Computed values

monoclinic CdAl<sub>2</sub>Se<sub>2</sub>Te<sub>2</sub> (space group C2)
functional: HSE06@PBE
theoretical minimum direct band gap: 2.329 eV

PbCdSe2 (space group P3m1)
functional: DFT-PBEsol
mean atomic volume: 32.8 Å³ per atom

body-centered cubic niobium, +1.5% biaxial (001) strain at constant perpendicular cell length
functional: GFN1-xTB (tight binding)
strain energy: 6.268 meV atom⁻¹
mean in-plane normal stress in the tension-positive convention: 3.057 GPa

monoclinic ZrNbRu<sub>2</sub>Si<sub>2</sub> (space group Pm), +2% equibiaxial strain in (010)
functional: WC
theoretical band-gap energy: 0.00 eV

orthorhombic PbRuS<sub>4</sub> (space group Cmmm)
functional: DFT-r2SCAN
total magnetic moment per atom: 0.00 μ_B/atom

MoS<sub>2</sub> (molybdenum disulfide), ultrathin sheet, +1.5% uniaxial strain along the shortest lattice vector
functional: DFT-r2SCAN
ionisation energy: 6.05 eV

tetragonal Rb<sub>2</sub>CoZnF<sub>6</sub> (space group P4/mmm)
functional: DFT-r2SCAN
largest atomic spin magnetic moment: 2.760 μB

rhombohedral In<sub>4</sub>GaBi<sub>5</sub> (space group R3m), +0.75% equibiaxial strain in (0001)
functional: DFT-PBE
ε<sub>zz</sub> (z normal to the (0001) plane): -0.535 %

tetragonal ZnGe<sub>2</sub>Sn<sub>3</sub>O<sub>6</sub> (space group P4mm)
functional: DFT-r2SCAN
remark: doubtful: it includes the strain energy of another functional's geometry
formation energy per atom: -1.26 eV/atom

Ta3AlC2 (space group P63/mmc), +2.4% biaxial strain in the (10-10) plane
functional: DFT-PBE
c-axis length: 19.72 Å
density: 11.88 g cm⁻³
mean nearest-neighbour (NN) spacing: 2.319 Å
shortest Al–X distance (X in the first shell): 2.931 Å
longest Al–neighbour distance in the first coordination sphere: 3.175 Å
ε<sub>zz</sub> (z normal to the (10-10) plane): -1.247 %
experiment: unstrained Ta3AlC2 (P63/mmc): a = 3.09, c = 19.135 Å (293 K, diffraction), density 12.2 g/cm³ (theoretical density from lattice parameters)

monoclinic GaIn<sub>3</sub>O<sub>6</sub> (space group Pm), uniaxially strained by +3% along [100]
functional: PBE+D3(BJ)
effective mass of electrons: 0.16 m_e

HfTiBr5Cl3 (space group P1), -1.5% biaxial strain in the (001) plane
functional: PET-OMAD-S+D3(BJ) (machine-learned potential)
mean atomic volume: 26.3 Å³ per atom

LaLuAl2O6 (space group Pmma), -3.6% biaxial strain in the (010) plane, other dimensions held
functional: PBE+D3(BJ)
remark: doubtful
hole effective mass (harmonic mean over directions): 1.413 m_e

orthorhombic perovskite barium titanate, uniaxially strained by +3% along [100]
functional: DFT-HSE06
theoretical band-gap energy: 3.56 eV
experiment: BaTiO3 (P4mm): band gap 3.3 eV (n-type)

cubic Sr<sub>2</sub>CrReO<sub>6</sub> (strontium chromium rhenium oxide) (space group Fm-3m), -3% equibiaxial strain in (111)
functional: CHGNet 0.3.0 (machine-learned potential)
mean atomic volume: 12.1 Å³ per atom

orthorhombic TiV<sub>2</sub>NbO<sub>8</sub> (space group Pmmm)
functional: DFT-PBE
total magnetic moment per atom: 0.23 μ_B/atom

monoclinic MoO<sub>2</sub>Br<sub>2</sub> (molybdenum dibromide dioxide) (space group Cc), [001]–[010] shear strain: +3%
functional: rev-vdW-DF2
effective mass of electrons: 0.98 m_e

tetragonal CaMgNH (space group I4<sub>1</sub>md), -0.75% equibiaxial strain in (100)
functional: DFT (LDA)
theoretical band-gap energy: 1.47 eV

monoclinic K<sub>2</sub>LaLuS<sub>4</sub> (space group C2/m)
functional: MACE-MPA-0 (machine-learned potential)
incompressibility: 39 GPa

tetragonal HfTiO<sub>4</sub> (hafnium titanate) (space group P-4m2)
functional: LAK
theoretical minimum direct band gap: 2.979 eV

rhombohedral Mg<sub>2</sub>SnGeO<sub>6</sub> (space group R3)
functional: rigid-ion Morse (force field)
remark: without LO-TO splitting
highest optical phonon frequency at Γ: 805 cm⁻¹

hcp cobalt, +3.6% equibiaxial strain in (0001)
functional: DFT-PBEsol
lowest optical phonon frequency at Γ (imaginary shown as negative): 154.9 cm⁻¹

hexagonal Ag<sub>2</sub>GaAlO<sub>4</sub> (space group P-6m2), -1.6% equibiaxial strain in (10-10)
functional: DFT-PBE
strain energy: 7.272 meV atom⁻¹
mean in-plane normal stress in the tension-positive convention: -6.094 GPa

tetragonal YAl<sub>2</sub>GaN<sub>4</sub> (space group I4/mmm)
functional: PET-OMAD-S (machine-learned potential)
incompressibility: 192 GPa

rhombohedral graphite (carbon) (space group R-3m), C2/m starting geometry
functional: GFN1-xTB (tight binding)
mean atomic volume: 8.6 Å³ per atom
experiment: volume 8.74 Å³/atom (diffraction)

hexagonal Rh (rhodium) (space group P6<sub>3</sub>/mmc)
functional: AM05
lowest optical phonon frequency at Γ (imaginary shown as negative): 105.0 cm⁻¹

trigonal Mg<sub>3</sub>Zn<sub>2</sub>CdS<sub>3</sub>Se<sub>3</sub> (space group P31m), uniaxially strained by -1.2% along [0001]
functional: DFT-PBEsol
static dielectric constant: 8.5

Sn2GeSiO8 (space group P2/m), -3% biaxial strain in the (001) plane
functional: rigid-ion Morse (force field)
strain energy: 24.71 meV atom⁻¹
mean in-plane normal stress in the tension-positive convention: -13.05 GPa

tetragonal Bi<sub>2</sub>O<sub>2</sub>Se (bismuth oxyselenide) (space group I4/mmm), [100]–[001] shear strain: +3%
functional: DFT-HSE06
theoretical minimum direct band gap: 1.992 eV

Sn2PtS4Se2, sheet, -0.8% biaxial strain in its plane
functional: DFT-r2SCAN
strain energy: 1.561 meV atom⁻¹
mean normal membrane stress (tension positive): -0.819 N/m

M'-YTaO4 (space group P2/c), at 10 GPa
functional: HSE06@PBE
theoretical minimum direct band gap: 6.370 eV
experiment: YTaO4 (C2/c) at ambient pressure: band gap 5.0 eV (transmittance)

PtRu3GeSi3 (space group Pm), on the lattice of PtNi3GeSi3
functional: DFT (LDA)
theoretical band-gap energy: 0.00 eV